Computed values

| Formula | Space group | Functional | Volume [Å^3/atom] | expt. |
|---|---|---|---|---|
| LaCrCl2F4 | I4/mmm, #139 | optPBE-vdW | 23.3 | - |
| ordered InTe0.4Se0.2S0.4 | R-3m, #166 | r2SCAN | 26.4 | - |
| CsRbVF2Br4 | I-4m2, #119 | HSE06 | 33.0 | - |
| MgZrO3 | I4/mcm, #140 | r2SCAN | 12.5 | - |
| Au4AgIn | P2/m, #10 | HSE06 | 18.2 | - |
| ordered CoIn0.25Al0.75 | Pmmm, #47 | PBEsol | 12.1 | - |
| Au5Cu | Cmmm, #65 | EAM (force field) | 15.8 | - |
| LiCa2Y3S6 | C2/m, #12 | PBEsol | 20.7 | - |
| ZrSn4S2Se8 | Cm, #8 | rVV10 | 26.4 | - |
| ordered CuIn0.5Ga0.5Se2 | I-4, #82 | MS2 | 24.7 | - |
| Au2CuSn4 | C2/m, #12 | PET-MAD-S 1.6 (machine-learned potential) | 22.7 | - |
| ordered W0.5Mo0.5SSe | P2/m, #10 | rVV10 | 19.9 | - |
| Hf3TaRh2 | P4/mmm | r2SCAN | 18.0 | - |
| YPS | P4/nmm, #129 | r2SCAN | 19.4 | - |
| TiCo8 | C2/m, #12 | PBEsol | 10.7 | - |
| PtAgGa2 | Pmc21, #26 | optPBE-vdW | 17.6 | - |
| Ir2CuZn3 | P2/m | vdW-DF-C09 | 13.2 | - |
| Ca2Pt3Cu | R-3m | r2SCAN+SOC | 18.0 | - |
| chalcopyrite CdSiAs2 | I-42d | PBEsol | 23.8 | - |
| NbW3Mo6 | P21/m, #11 | r2SCAN | 15.9 | - |
| BaMgAl2Si | Imm2, #44 | PET-OMAD-S (machine-learned potential) | 23.0 | - |
| ordered PdIn0.5Al0.5 | P4/mmm, #123 | PBEsol | 15.6 | - |
| ordered In0.8Al0.2P0.6Sb0.2As0.2 | Cm, #8 | MACE-MPA-0 (machine-learned potential) | 27.5 | - |
| BaPdTe | Fdd2, #43 | MACE-MPA-0 (machine-learned potential) | 30.5 | - |
| Rb2MgSnTe4 | I-42m, #121 | SevenNet-l3i5 (machine-learned potential) | 37.9 | - |
| SrNbO3 | R-3m, #166 | optPBE-vdW | 13.5 | SrNbO3 (Pnma): volume 13.07 Å³/atom (diffraction) |
| NpCl4 | I41/amd, #141 | SevenNet-0 (machine-learned potential) | 26.7 | volume 25.38 Å³/atom (diffraction) |
| La3Pt2Ge4 | C2/m, #12 | r2SCAN | 23.2 | - |
| IrNi | Pmmn, #59 | PBEsol | 12.4 | - |
| eta-AuSn4 | Ccce, #68 | r2SCAN+D3(BJ)+SOC | 24.8 | AuSn4 (Aea2): volume 24.84 Å³/atom (diffraction) |
| KICl2 | C2/c | SevenNet-l3i5 (machine-learned potential) | 40.0 | KICl2 (P21/c): volume 33.47 Å³/atom (diffraction) |
| Y5Ag | P4/mmm, #123 | MACE-MPA-0 (machine-learned potential) | 29.9 | - |